We ran GW (G0W0@PBEsol) on Ga2AlP3 (Cc) and found that its theoretical electronic band gap is 2.22 eV. When a (11-20) slab of CuPt-ordered GaAlAs$_{2}$ (8.0-Å-thick slab) is calculated with HSE06@PBE, the theoretical electronic band gap is 1.67 eV. When SiC (F-43m) is measured, the band gap is 2.2 eV (β (cubic, diamond-type)). When 3C-SiC (F-43m) is calculated with GW (G0W0@PBE), the theoretical electronic band gap is 2.09 eV. When MoTe2 (P63/mmc) is measured, the optical gap is 1.15 eV (film, 2 layers, 2 K, photoluminescence). We ran HSE06@PBE on a free-standing 2D crystal of α-molybdenum(IV) telluride (2 monolayers) and found that its theoretical electronic band gap is 1.42 eV.